{"formula": "C14H16Cu2N8S4", "sg": "No. 2", "experimental value": "volume = 11.05 Å³/atom (100 K, diffraction)", "xc": "r2SCAN+rVV10", "volume [Å^3/atom]": 10.7}